Computed values

- hexagonal GaS: r2SCAN0 atomic volume 22.4 A^3/atom [experiment: volume = 21.57 Å³/atom (diffraction)]
- hexagonal Re2C (P63/mmc, no. 194): PBE+D3 a 2.840 Å, lattice constant c 9.849 Å [experiment: a = 2.842, c = 9.858 Å (powder XRD)]
- kyawthuite (BiSbO4): PBE+D3 E_form -1.42 eV per atom
- tetragonal Li2B4O7 (I41cd, no. 110), structure from r2SCAN with the rVV10 vdW correction: r²SCAN optical dielectric constant 2.56
- cubic SrF2 (Fm-3m), on the r2SCAN structure: r2SCAN with independent particles and G0W0's gap, where absorption reaches 1 per μm (remark: by direct transitions alone, 0.11 eV above the indirect gap) calculated Eg (optical) 11.20 eV
- millerite (NiS): B3LYP E_form -0.49 eV per atom [experiment: formation enthalpy = -82 kJ/mol (millerite, 298.15 K)]
- K4Nb6O17 (Pna21): MS2 atomic volume 15.6 A^3/atom [experiment: volume = 15.55 Å³/atom (diffraction)]
- BaIn2O4 (P21/c): PBE0 a 10.423 Å, unit-cell edge length b 5.835 Å, lattice constant c 14.467 Å, interaxial angle β 110.26 °
- α-Fe2O3 (R-3c, no. 167): PBE spin magnetic moment of Fe 3.32 μB [experiment: ordered moment = 5 μB (α, corundum, for Fe, approximate, neutron diffraction)]
- 1T-PdTe2: RPBE E_form -0.28 eV per atom [experiment: formation enthalpy = -75.75 kJ/mol (298.15 K, solution calorimetry)]
- L12 TaRh3: rVV10 a 3.924 Å [experiment: a = 3.86 Å]
- CdTe: PBE+D3 E_form -0.35 eV per atom [experiment: formation enthalpy = -92.5 kJ/mol (single crystal, 298 K)]
- double perovskite Sr2YTaO6: LDA calculated min. direct gap 3.96 eV [experiment: band gap = 4.7 eV (powder, diffuse reflectance)]
- monoclinic Na7Co2O6 (C2/c, no. 15): MS2 E_form -1.28 eV per atom
- monoclinic Pb2O3 (P21/c, no. 14): PBE calculated band gap 1.05 eV
- B2 LaMg (Pm-3m, no. 221): PET-OMATPES (a learned potential that was trained on r2SCAN), at its own relaxed structure and not DFT's atomic volume 31.4 A^3/atom [experiment: volume = 31.29 Å³/atom (diffraction)]
- Yb-211 (BaYb2CuO5): revPBE atomic volume 14.2 A^3/atom [experiment: volume = 13.28 Å³/atom (diffraction)]
- monoclinic CrP4 (C2/c, no. 15): AM05 a 5.136 Å, unit-cell edge length b 10.628 Å, lattice constant c 5.603 Å, interaxial angle β 110.02 ° [experiment: a = 5.192, b = 10.761, c = 5.77 Å (powder X-ray diffraction, on the paper's own axes)]
- rutile MgF2: r2SCANh static dielectric constant ε0 5.0 [experiment: static permittivity = 5.1 (ceramic, hot-pressed)]
- Cs2MgSn3Se8 (P212121), on the r2SCAN+rVV10 structure: r2SCANh calculated min. direct gap 2.21 eV [experiment: band gap = 1.92 eV (orthorhombic)]
- rhombohedral B6O (R-3m, no. 166): RPBE bulk modulus K 219 GPa [experiment: bulk modulus = 221 GPa (ceramic, 298 K, with <1% B2O3, extrapolated to zero porosity)]
- tetragonal Na3SbS4 (P-421c): revPBE+D3 (remark: without LO-TO splitting) highest phonon wavenumber at q = 0 (without LO–TO splitting) 385 cm-1
- orthorhombic IrSi: optB88-vdW a 5.549 Å, unit-cell edge length b 3.405 Å, lattice constant c 6.207 Å [experiment: a = 5.546 Å (powder, on the paper's own axes)]
- MAX-phase Ti2GaN: r2SCANh atomic volume 12.8 A^3/atom